La₃HgO₂ in Immm, (011) face / r2SCAN / workfunction 2.80 eV
Y₂O₂Se in P3̄m1 / the study of doping limits (r2SCAN, against HSE06's band edges) / n-type doping limit below the conduction band minimum -0.65 eV / Fermi-level limit for hole doping, measured upward from the top of the valence band -0.51 eV
Rb₂In₂B₂P₄O₁₆(OH)₂ in P1̄ / r2SCAN / average volume per atom 12.4 Å3/atom
RbGd₂CuSe₄ in Cmcm / r2SCAN / maximum magnetic moment on an individual atom 6.98 μ_B / net magnetization 0.00 T / magnetic energy difference ΔE = E_other − E_FM (lowest-energy other order) -4 meV per magnetic atom
TaIr₈As₂₃ in Pm, (100) face / r2SCAN (remark: may be polar) / surface energy σ 1.16 J/m^2
Pt₁₁ZrS₂₄ in R3̄ / r2SCAN+rVV10 / computed VBM–CBM gap 1.03 eV
Y₃ZrO₆ in R3, non-spin-polarized / r2SCAN / crystallographic density D_x 5.22 g/cm^3 / E_coh 7.20 eV per atom
YWN₃ in C2/c / HSE06 / computed VBM–CBM gap 3.38 eV
Ti₆PtZn in Pm3̄ / r2SCAN / computed VBM–CBM gap 0.00 eV
calcite CaCO₃ in R3̄c / an estimate of Ce³⁺'s light (r2SCAN+U ΔSCF and a learned potential's force constants) / estimated Ce³⁺ Stokes shift 0.27 eV / est. emission FWHM per band (Ce³⁺ doublet, 300 K) 209 meV
PbTcO₃ in Fd3̄m, compare: mixture / LDA / DFT-LDA atomic volume 13.26 Å3/atom / formation energy in the local density approximation -1.569 eV per atom / maximum local magnetic moment (LDA) 0.00 μ_B
Ca2YW2O8(AsO4) in I41/a / HSE06 with spin-orbit coupling where it matters, at 300 K / electron density-of-states effective mass (HSE06) 2.09 m₀
ZrNbC₂ in R3̄m, S interstitial / r2SCAN (remark: with one C atom pushed out of its site, with the framework broken) / S binding energy (one added atom) -3.76 eV
orthorhombic In₂W₃O₁₂ / r2SCAN / net magnetization 0.00 μB/atom
CaAl2Si2-type BaMg₂As₂ / r2SCAN / E_form -1.14 eV per atom
BiB15Se16 in Cm / r2SCAN+D4 / net magnetization 0.00 μB/atom
Y₂MgGe₂ in Cmmm, (010) face / r2SCAN / surface energy σ 0.93 J/m^2
Zn₃P₂S₈ in C2 / r2SCAN / net magnetization 0.00 μB/atom
Ca2ZrO4 in Pbca / r2SCAN / crystallographic density D_x 4.01 g/cm^3 / decomposition energy (negative if stable) 43 meV per atom / E_coh 6.48 eV per atom
clinopyroxene-type LiVO₃ / QSGW / computed VBM–CBM gap 6.54 eV; vs measured: band gap 3.1 eV (powder, 295 K, diffuse reflectance)
KSO₂Br in Pmmn, N-for-O substitution / the study of a defect (r2SCAN+rVV10, along one configuration coordinate) / defect electron-phonon coupling strength (Huang-Rhys S) 18.1 / acceptor-related photoluminescence bandwidth (room temperature) 0.56 eV
BiZnO3 in R3 / r2SCAN / modulus of rigidity 34 GPa / elastic modulus (E) 95 GPa
CoAl₂O₄ spinel, neutral O monovacancy / r2SCAN with the RPA's correction / RPA-corrected oxygen vacancy formation energy 6.59 eV
ZrNbSe4 in P2/m / r2SCAN+rVV10 / compression modulus 39 GPa